First-principles data

Calculations on Ba2ScBiO6 [#148] with hybrid DFT (HSE06) (remark: doubtful) yield a CBM effective mass of 0.53 m0.

Calculations on TiCrAl6 [#123] with optB88-vdW+SOC yield a total magnetic moment per atom of 0.17 μB per atom.

When WS2 (R3m) is measured, the volume is 17.74 Å³/atom (diffraction). Calculations on WS2 [#187] with GFN1-xTB (tight binding) (remark: doubtful: it relaxed to a cell whose proportions differ from the given one's by over 8%) yield an atomic volume of 17.5 A^3/atom.

With rMS-RPBEl, we obtain for ordered Si0.5Ge0.5 [#95] an atomic volume of 21.6 A^3/atom.